Simulation summary

Compound; Symmetry; System; Theory; Bulk modulus [GPa]; lab value
tetragonal Br5CsPb2; I4/mcm; -; rev-vdW-DF2, Reuss's bound, as under hydrostatic pressure; 16; bulk modulus 11.5 GPa (tetragonal layered, high-pressure diffraction)
stibnite (S3Sb2); -; -; r2SCAN0; 20; bulk modulus 26.9 GPa (pressure-volume equation of state)
wurtzite CdSe; P6_3mc; -; optB88-vdW; 47; bulk modulus 53 GPa (wurtzite)
B1 SmTe; -; 4f in valence; PBE; 36; bulk modulus 40 GPa
TmZn; Pm-3m; -; AM05; 71; bulk modulus 70.7 GPa (300 K)
grossular garnet Al2Ca3O12Si3; -; -; PBE0; 168; bulk modulus 167.8 GPa (grossular garnet, 300 K, adiabatic)
B1 IRb; -; -; vdW-DF2; 12; bulk modulus 10.6 GPa (300 K)
magnesite (CMgO3); R-3c; -; LDA; 126; bulk modulus 112.34 GPa (magnesite, 298 K)
face-centered cubic Sr; -; -; HSE06; 11; bulk modulus 12.1 GPa
Ti3SiC2; P63/mmc; -; rVV10; 179; bulk modulus 190 GPa
dolomite CaMg(CO3)2; R-3; -; r2SCAN+D3, Reuss's bound, as under hydrostatic pressure; 97; bulk modulus 94.9 GPa (dolomite, isotropic polycrystal average)
eskolaite (Cr2O3); -; -; PBE+D3; 214; bulk modulus 231 GPa (powder, X-ray diffraction under hydrostatic compression)
alpha-Gd; -; -; r²SCAN; 38; bulk modulus 37.6 GPa (298 K)
Bi12O20Si; I23; -; revTPSS; 62; bulk modulus 63 GPa (powder, synchrotron X-ray diffraction under pressure)
antifluorite Be2C; -; -; HSE06; 213; -
gillespite (BaFeO10Si4); -; -; RPBE; 74; bulk modulus 62 GPa (gillespite I (tetragonal), single crystal, isothermal, static compression)
rhombohedral Bi2Te3; -; -; r2SCAN, Reuss's bound, as under hydrostatic pressure; 13; bulk modulus 37.4 GPa (at room temperature)
GeLi2O3; Cmc2_1; -; r²SCAN; 77; -
Cl4Cs2Hg; Pnma; -; LDA; 14; -
monticellite (CaMgO4Si); -; -; r2SCAN, Reuss's bound at 300 K; 104; bulk modulus 113 GPa (olivine, single crystal, 300 K, isothermal, K' fixed at 4, natural sample with minor Fe, high-pressure X-ray diffraction)
fluorite CdF2; Fm-3m; -; OFR2; 112; bulk modulus 100.56 GPa (fluorite, 295 K, isothermal, ultrasonic pulse)
rock-salt FNa; -; -; PET-OMat, Reuss's bound at 300 K, on a structure that the potential relaxed and DFT didn't; 37; bulk modulus 48 GPa (rocksalt, adiabatic)
wurtzite AlN; -; -; HSE06; 212; bulk modulus 210 GPa (wurtzite, 300 K, adiabatic, derived from single-crystal stiffnesses)
A15 GeV3; Pm-3n; -; optB88-vdW; 186; bulk modulus 169.2 GPa (298 K, adiabatic)